α-sodium aluminate [No. 166]; r²SCAN; formation energy: -2.79 eV/atom; vs measured: NaAlO2 (Pna21): formation enthalpy -273 kcal/mol (298 K)
scheelite thorium germanate; PBE0; net magnetic moment: 0.00 μB/atom
FeHg2O6W [No. 12]; r²SCAN+U; density: 6.72 g/cm³; energy above competing phases: 157 meV/atom
1T-titanium disulfide; r²SCAN+rVV10; volume: 19.3 Å³/atom; vs measured: volume 19.14 Å³/atom (diffraction)
Pt2Si (diplatinum silicide) [No. 139], compare: elements; GGA-PBE; volume in PBE: 15.80 Å³ per atom; formation energy in PBE: -0.717 eV per atom; vs measured: volume 15.49 Å³/atom (diffraction), formation enthalpy -0.737 eV/atom (298 K)
BaMgO6SrW [No. 216]; HSE; formation energy: -2.79 eV/atom
F2LiO2V [No. 4]; r²SCAN+U; calculated least direct gap: 3.03 eV
orthorhombic calcium titanate [No. 62]; r²SCAN; bulk modulus: 191 GPa; vs measured: bulk modulus 171 GPa (high-pressure diffraction)
BaO6RuSr2 [No. 4]; r²SCAN; density: 5.61 g/cm³; energy above competing phases: 20 meV/atom; cohesive energy: 5.23 eV/atom
VBr3 (vanadium(III) bromide) [No. 12]; r²SCAN+rVV10; density: 4.40 g/cm³; cohesive energy: 3.50 eV/atom; vs measured: VBr3 (R-3): density 4.2 g/cm³ (293 K, pyknometry), cohesive energy 3.36 eV per atom (heats of formation)
H6Mg2Os [No. 225]; HSE; calculated band gap: 4.66 eV
AsBeLi [No. 160]; r²SCAN; net magnetic moment: 0.00 μB/atom
FeCoIr2 [Pmm2]; r²SCAN; volume: 13.0 Å³/atom
Mg4TlSb2As [P4/mmm]; r²SCAN; volume: 27.9 Å³/atom
CuMnO4V [No. 63]; a test of r²SCAN's magnetic order (no splitting calculated); mean altermagnetic splitting in HSE06: 0.000 eV
Cu2MgO4 [No. 166]; r²SCAN+rVV10; calculated band gap: 0.79 eV
AlCa2Ir2 [No. 15]; r²SCAN; formation energy: -0.68 eV/atom
Br2CuGaI2 [No. 81]; r²SCAN+rVV10; volume: 31.8 Å³/atom
Mg6MnO8 [Fm-3m]; r²SCAN; density: 3.73 g/cm³; energy above competing phases: -13 meV/atom; cohesive energy: 5.24 eV/atom
TaOs6Ir3 [R3m]; r²SCAN; net magnetic moment: 0.00 μB/atom
Cr2HfMgN4 [No. 10]; HSE; calculated least direct gap: 2.47 eV; density: 7.65 g/cm³
FLi4O4V [No. 82]; r²SCAN; calculated least direct gap: 4.67 eV
FeOs2O6 [C2]; r²SCAN+U; shear modulus: 120 GPa; Young's modulus: 311 GPa
KLiNi2O4 [No. 12]; r²SCAN; volume: 9.9 Å³/atom